DFT results

WTaSi2C4 (No. 156), nitrogen at the carbon position (N_C) (next to 3 Si and 1 Ta), 1-in-16 replacement by r2SCAN => a-axis lattice constant 3.147 Å, length of lattice vector c 11.05 Å, mean distance between the dopant and its 4 nearest neighbours 1.990 Å, relative change in volume per atom -0.691 %
SnNbS2 (No. 194) by PBE => a-axis lattice constant 3.351 Å, length of lattice vector c 17.58 Å [experiment: a = 3.324, c = 17.37 Å (diffraction)]
TeSe (No. 5), bromine at the tellurium position (Br_Te) (site 2 of 2), Br doping level: 5.56% by PBEsol => a-axis lattice constant 13.23 Å, cell parameter along the b axis 4.136 Å, length of lattice vector c 7.271 Å, mean distance between the dopant and its 2 nearest neighbours 3.106 Å, relative change in volume per atom 0.115 %
InCuNa2P2 (No. 115) by PBE => a-axis lattice constant 4.134 Å, length of lattice vector c 7.115 Å, density 3.910 g/cm3, mean nearest-neighbour (NN) spacing 2.732 Å, closest atom–atom distance 2.609 Å
RuSc (No. 166) by PBE => a-axis lattice constant 4.544 Å, length of lattice vector c 5.563 Å, density 7.314 g/cm3, mean nearest-neighbour (NN) spacing 2.781 Å, average bond length from Sc to its 8 closest atoms 2.782 Å [experiment: RuSc (B2, Pm-3m): density = 7.4 g/cm³]
RbBF4 (Cmcm) by PBEsol => a-axis lattice constant 7.759 Å, cell parameter along the b axis 7.072 Å, length of lattice vector c 7.946 Å
rock-salt ZrN (Fm-3m) by PBEsol => a-axis lattice constant 4.551 Å [experiment: a = 4.62 Å (NaCl type (B1))]
Bi2SrO6 (No. 162), chlorine at the oxygen position (Cl_O), 1-in-18 replacement by PBEsol => a-axis lattice constant 5.671 Å, length of lattice vector c 5.418 Å, mean distance between the dopant and its 2 nearest neighbours 2.703 Å, relative change in volume per atom 4.500 %
fluorite-type strontium difluoride, oxygen at the fluorine position (O_F), 1-in-16 replacement by r2SCAN => a-axis lattice constant 5.808 Å, mean distance between the dopant and its 4 nearest neighbours 2.533 Å, relative change in volume per atom 0.581 %
SnGe2O6 (C2/c), Ga substituting for Sn, 1 in 4 by r2SCAN => a-axis lattice constant 10.04 Å, cell parameter along the b axis 8.971 Å, length of lattice vector c 5.595 Å, mean distance between the dopant and its 6 nearest neighbours 1.993 Å, relative change in volume per atom -0.861 %
CuSr2O4 (No. 139), nitrogen at the oxygen position (N_O) (next to 1 Cu), 1-in-20 replacement by PBE => a-axis lattice constant 3.922 Å, length of lattice vector c 12.33 Å, average distance from the dopant site to its nearest neighbor 1.838 Å, relative change in volume per atom 1.067 %
NbSiAs (No. 129) by PBE => a-axis lattice constant 3.509 Å, length of lattice vector c 7.955 Å, density 6.643 g/cm3, mean nearest-neighbour (NN) spacing 2.618 Å, closest atom–atom distance 2.481 Å [experiment: a = 3.491, c = 7.899 Å (diffraction)]
Si4Ge3C (P-43m), Pb substituting for Ge, 1 in 12 by PBE => a-axis lattice constant 5.321 Å, mean distance between the dopant and its 4 nearest neighbours 2.584 Å, relative change in volume per atom 2.165 %
LiKTe (No. 129), cadmium at the lithium position (Cd_Li), biaxial ε∥ = +1.5% on (001), doping level 1/8 by PBEsol => a-axis lattice constant 4.849 Å, length of lattice vector c 7.695 Å, mean distance between the dopant and its 4 nearest neighbours 3.005 Å, relative change in volume per atom 1.909 %
C (carbon) (No. 227), substitutional boron (B_C), 1-in-54 replacement by PBEsol => a-axis lattice constant 3.564 Å, mean distance between the dopant and its 4 nearest neighbours 1.583 Å, relative change in volume per atom 0.578 %
Al2Ta3Ti3C4 (No. 156), hafnium at the titanium position (Hf_Ti) (site 2 of 3), Hf doping level: 11.1% by PBE => a-axis lattice constant 3.107 Å, length of lattice vector c 18.85 Å, mean distance between the dopant and its 6 nearest neighbours 2.257 Å, relative change in volume per atom 1.144 %
ordered GaTe0.5Se0.5 (No. 156) by PBE+D3(BJ) => a-axis lattice constant 3.937 Å, length of lattice vector c 16.16 Å, density 5.299 g/cm3, mean nearest-neighbour (NN) spacing 2.517 Å, mean interlayer distance 8.079 Å
ordered Sn0.25Si0.75O2 (No. 65) by PBEsol => a-axis lattice constant 6.039 Å, cell parameter along the b axis 6.221 Å, length of lattice vector c 5.673 Å
RhCo2 (Immm) by PBE => a-axis lattice constant 2.614 Å, cell parameter along the b axis 3.596 Å, length of lattice vector c 7.801 Å, density 10.00 g/cm3, mean nearest-neighbour (NN) spacing 2.552 Å, closest atom–atom distance 2.544 Å
AgCuGa2O4 (P-6m2) by PBEsol => a-axis lattice constant 2.981 Å, length of lattice vector c 11.89 Å
VMoS4 (No. 187), antimony at the sulfur position (Sb_S) (next to 3 Mo), 1-in-16 replacement by PBE+D3(BJ) => a-axis lattice constant 3.156 Å, length of lattice vector c 11.78 Å, mean distance between the dopant and its 3 nearest neighbours 2.791 Å, relative change in volume per atom 0.389 %
MgSnN2 (P-6m2), C substituting for N (next to 3 Mg and 2 Sn), 1 in 16 by PBE => a-axis lattice constant 3.755 Å, length of lattice vector c 4.410 Å, mean distance between the dopant and its 5 nearest neighbours 2.234 Å, relative change in volume per atom 1.230 %
ZnNaH3 (No. 221) by PBEsol => a-axis lattice constant 3.636 Å, density 3.157 g/cm3, mean nearest-neighbour (NN) spacing 1.969 Å, average bond length from Zn to its 6 closest atoms 1.818 Å
ordered Hf0.5Zr0.5O2 (No. 31), scandium at the zirconium position (Sc_Zr), 1-in-4 replacement by r2SCAN => a-axis lattice constant 3.227 Å, cell parameter along the b axis 9.701 Å, length of lattice vector c 4.846 Å, mean distance between the dopant and its 6 nearest neighbours 2.119 Å, relative change in volume per atom -0.012 %